DFT results

formula & symmetry & experiment & functional & volume [Å³ per atom] \\
\hline
Ag9Au2Sb & C2/m & - & PBEsol & 17.4 \\
W3ReB4 & Imm2 & - & r²SCAN & 10.2 \\
thortveitite-type Zn2P2O7 & - & Zn2P2O7 (C2/c): volume 11.02 Å³/atom (350 K, diffraction) & r2SCAN+rVV10 & 10.6 \\
AlAsO4 & Pnma & AlAsO4 (P3121): volume 13.68 Å³/atom (diffraction) & r²SCAN & 10.6 \\